First-principles data

| formula | space group | case | experiment | functional | cell volume per atom [Å3/atom] |
|---|---|---|---|---|---|
| hcp silver | P6₃/mmc, #194 | - | volume 17.81 Å³/atom (diffraction) | r2SCAN meta-GGA | 17.3 |
| ordered Ge₂.₅Si₀.₅N₄ | Pm, #6 | +1% [001] uniaxial strain | - | GGA-PBE | 12.4 |
| Au₄PO₄I | C2/m, #12 | - | - | GGA-PBEsol | 16.8 |
| B2 ZrRh | - | - | volume 17.89 Å³/atom (diffraction) | GGA-PBE | 17.9 |
| ordered Cd₀.₇₅Zn₀.₂₅S₀.₇₅Se₀.₂₅ | Ima2, #46 | - | - | r2SCAN meta-GGA | 24.6 |
| Fe3Pt3PdNi5 | Pm | +1% uniaxial strain along [100] | - | EAM (force field) | 12.2 |
| Sn₅C₃ | P-43m, #215 | - | - | GGA-PBEsol | 20.0 |
| LaFeNi₄ | P-6m2, #187 | (11-20) in-plane biaxial strain of -1.2% | - | GGA-PBEsol | 13.7 |
| Be4I5Br3 | P1 | at 1 GPa | - | PET-MAD-S 1.6+D3(BJ) (machine-learned potential) | 29.2 |
| B2 TaRu | - | - | volume 16.19 Å³/atom (diffraction) | DFT-LDA | 15.1 |
| Ga₂AlP₃ | P3m1, #156 | ordered P3m1 structure with 33% unlike-atom pairs | - | PET-MAD-S 1.6+D3(BJ) (machine-learned potential) | 20.1 |
| ordered In₀.₅Ga₀.₂₅Al₀.₂₅P | Cm, #8 | - | - | GFN1-xTB (tight binding) | 23.8 |
| Co₂PtNiSi₄ | Pm, #6 | - | - | MACE-MPA-0 (machine-learned potential) | 12.7 |
| GaInO₃ | C2/m, #12 | - | GaInO3 (P63/mmc): volume 11.42 Å³/atom (diffraction) | PET-OMAD-S (machine-learned potential) | 11.6 |
| iron monoboride | Pnma, #62 | - | volume 8.23 Å³/atom (300 K, diffraction) | GGA-PBEsol | 7.7 |
| Zr₂TiSSe₅ | Cm, #8 | external pressure of 1 GPa | - | r2SCAN+D3(BJ) | 23.2 |
| Pb₂AlBiO₆ | P4/mmm, #123 | - | - | DFT-LDA | 12.7 |
| ordered In₀.₇₅Al₀.₂₅P₀.₅Sb₀.₅ | R3m, #160 | +1% [11-20] uniaxial strain | - | r2SCAN meta-GGA | 28.9 |
| Fe2CoCu | P2/m | +3.6% biaxial strain in the (001) plane | - | EAM (force field) | 12.1 |
| LiAgSe | P2₁, #4 | (001) in-plane biaxial strain of +1.5% | - | PET-OMat-S+D3(BJ) (machine-learned potential) | 17.9 |
| AuCu3-type YSn₃ | - | - | - | r2SCAN meta-GGA | 25.9 |
| Mg₆LuSc | P-6m2, #187 | - | - | GGA-PBEsol | 23.0 |
| rock-salt yttrium monoselenide | Fm-3m, #225 | - | volume 23.19 Å³/atom (diffraction) | SCAN | 23.8 |
| Ti3GeO8 | Cmmm | -1.2% biaxial strain in the (010) plane | - | GFN1-xTB (tight binding) | 9.1 |
| AlBNP | Cm | - | - | revPBE | 12.3 |
| ordered Ga₀.₂Al₀.₈P₀.₂As₀.₈ | R3m, #160 | - | - | GGA-PBE | 23.0 |
| CaS3 | Pmm2 | - | - | SevenNet-0 (machine-learned potential) | 21.4 |
| In₂CS | R3m, #160 | - | - | GGA-PBE | 21.4 |
| PdCu₅Sn₂ | Pm, #6 | -0.5% [100] uniaxial strain | - | r2SCAN meta-GGA | 14.4 |
| TaNbCN | Pmm2, #25 | - | - | r2SCAN meta-GGA | 11.2 |
| Bi₃SbSe₃Te₃ | Cm, #8 | (001) in-plane biaxial strain of +1% | - | r2SCAN meta-GGA | 33.2 |
| Sc₂PbSnO₆ | P4/mmm, #123 | - | - | r2SCAN meta-GGA | 14.1 |